Calculated properties

InSiS (P2/m) was studied in r²SCAN+rVV10, where its magnetic moment equals 0.0 μB per atom.
HfWRu (Pmma) was studied in r²SCAN, where its density equals 15.53 g/cm³, its energy above competing phases equals 104 meV/atom, its cohesive energy equals 7.35 eV/atom and its states at Fermi level equals 0.21 per eV per atom.
Within r²SCAN+rVV10, Ni3PdSb3 (P-3m1) is found to have a volume of 17 Å³ per atom.
TiMoMnAl (F$\bar{4}$3m) was studied in r²SCAN, where its density equals 6.25 g/cm³, its cohesive energy equals 4.47 eV/atom and its states at Fermi level equals 0.647 per eV per atom.
Within r²SCAN, Mn$_4$Ni$_3$As$_4$ (P$\bar{4}$3m) is found to have a volume of 15 Å³ per atom.
In the lab, Ga2Se (phase not stated) shows a density of 5.02 g/cm³. Ga$_2$Se (P2$_1$/c) was studied in r²SCAN+rVV10, where its density equals 5.28 g/cm³, its energy above competing phases equals 48 meV/atom, its cohesive energy equals 3.32 eV/atom and its states at Fermi level equals 0.06 per eV per atom.
Experimentally, FeGaO3 (rhombohedral, R3c) has a band gap of 2.26 eV (film, nanostructure, UV-vis absorption). Within r²SCAN+U, orthorhombic FeGaO$_3$ is found to have a calculated least direct gap of 2.79 eV.
Within r²SCAN+rVV10, AuTaSe (Pnma) is found to have a magnetic moment of 0.0 μB per atom.
Within r²SCAN, LaCuZrN$_2$ (Pm) is found to have a calculated band gap of 0.0 eV.
GdRuO$_4$ (Pca2$_1$) was studied in HSE, where its calculated band gap equals 2.0 eV.
Within r²SCAN, the (30$\bar{1}$) facet of LiSi$_2$N$_3$ (Cc) is found to have a surface energy of 2.5 J/m².
Within r²SCAN, Sc2CSe (R-3m) is found to have a density of 4.60 g/cm³, an energy above competing phases of 7 meV/atom, a cohesive energy of 5.93 eV/atom and a states at Fermi level of 0.05 per eV per atom.
Within r²SCAN, LiMgSc$_5$V$_2$N$_8$ (P3m1) is found to have a density of 4.38 g/cm³, an energy above competing phases of 85 meV/atom, a cohesive energy of 5.85 eV/atom and a states at Fermi level of 0.14 per eV per atom.
Within r²SCAN, Y2Mo3N6 (Pbcn) is found to have a density of 7.06 g/cm³ and a cohesive energy of 6.12 eV/atom.
CmSBr (Pmmn) was studied in r²SCAN+rVV10, where its volume equals 30 Å³ per atom.
Cu$_2$NiGeS$_4$ (Fmm2) was studied in r²SCAN, where its volume equals 18 Å³ per atom.
Within HSE, P$_2$O$_5$ (Pmn2$_1$) is found to have a calculated least direct gap of 7.31 eV.
Within r²SCAN, Pr$_8$Ru$_4$O$_{19}$ (P$\bar{4}$) is found to have a volume of 15 Å³ per atom.
Within r²SCAN, LaZnO2 (P4/nmm) is found to have a density of 6.75 g/cm³, an energy above competing phases of 75 meV/atom, a cohesive energy of 5.41 eV/atom and a states at Fermi level of 0.03 per eV per atom.
Within r²SCAN+U+rVV10, TiCrF8 (P-1, No. 2) is found to have a density of 3.46 g/cm³ and an energy above competing phases of 53 meV/atom.
The (112) facet of ZrNb$_3$Fe$_8$ (I$\bar{4}$2d) was studied in r²SCAN, where its surface energy equals 2.6 J/m².
Within r²SCAN+U, LaNi$_2$NO$_5$ (P$\bar{1}$) (remark: the magnetic order is undecided) is found to have a largest atomic moment of 1.67 μB, a magnetisation of 0.00 T, a size of the spin polarisation at Fermi level of 0.00 % and a lead of parallel spins over the best other order of -15 meV per magnetic atom.
Within r²SCAN, the (210) facet of NbV$_4$CrAu$_2$ (P$\bar{4}$m2) is found to have a surface energy of 2.3 J/m².
Within r²SCAN+rVV10, CuInAsO5 (Pbam) is found to have a formation energy of -1.4 eV per atom.